Computed values

compound & space group & measured & theory & result \\
\hline
rhombohedral MgHgSn$_2$O$_6$ & R3, rhombohedral & - & MS1 & direction-averaged hole mass m$_h$ (harmonic mean) 2.061 mₑ \\
zircon-type lutetium orthovanadate & I4$_1$/amd, tetragonal & bulk modulus = 147 GPa (powder, high-pressure X-ray diffraction in methanol-ethanol) & r²SCAN & bulk modulus B 151 GPa \\
rhombohedral Cd$_5$Zn$_3$Se$_6$Te$_2$ & R3m, rhombohedral & - & PET-MAD-S 1.6 (machine-learned potential) & atomic volume 27.9 Å3/atom \\
tetragonal RbKCdO$_2$ & I4mm, tetragonal & - & WC & direction-averaged hole mass m$_h$ (harmonic mean) 2.123 mₑ \\